{"compound": "CaGd2Zn6", "space_group": "P6/mmm", "method": "MACE-MPA-0 (machine-learned potential)", "B0 [GPa]": 51}
{"compound": "HfTaSe4", "space_group": "P-3m1", "method": "rVV10", "B0 [GPa]": 39}
{"compound": "delta-hafnium nitride", "method": "HSE06", "B0 [GPa]": 287, "expt.": "bulk modulus = 260 GPa"}
{"compound": "Fe7Co", "space_group": "R-3m", "method": "SevenNet-0 (machine-learned potential)", "B0 [GPa]": 93}
{"compound": "CAtN", "space_group": "R3m", "method": "rVV10", "B0 [GPa]": 20}
{"compound": "InBiS2", "space_group": "P2/c", "method": "PET-MAD-S 1.6 (machine-learned potential)", "B0 [GPa]": 60}
{"compound": "TaHfW2", "space_group": "Fm-3m", "system": "lattice fixed to that of TaNbW2", "method": "r2SCAN", "B0 [GPa]": 254}
{"compound": "CoAg3Cu4", "space_group": "P2/m", "method": "EAM (force field)", "B0 [GPa]": 124}
{"compound": "Ca2CdO3", "space_group": "Immm", "method": "HSE06", "B0 [GPa]": 123}
{"compound": "ScInSe3", "space_group": "R3m", "system": "lattice fixed to that of YInSe3", "method": "r²SCAN+D3(BJ)", "B0 [GPa]": 21}
{"compound": "TiAg", "space_group": "P4/mmm", "method": "LDA", "B0 [GPa]": 140}
{"compound": "HgAlSbSe", "space_group": "R3m", "method": "r2SCAN", "B0 [GPa]": 50}
{"compound": "Zr4PtIn3", "space_group": "P4/mmm", "method": "SevenNet-0 (machine-learned potential)", "B0 [GPa]": 102}
{"compound": "RhPd7", "space_group": "Fm-3m", "method": "MACE-MPA-0 (machine-learned potential)", "B0 [GPa]": 153}
{"compound": "Ru5CoPd3Pt", "space_group": "Pmm2", "method": "MACE-MPA-0 (machine-learned potential)", "B0 [GPa]": 244}
{"compound": "CdHg3Se4", "space_group": "R3m", "method": "vdW-DF2", "B0 [GPa]": 34}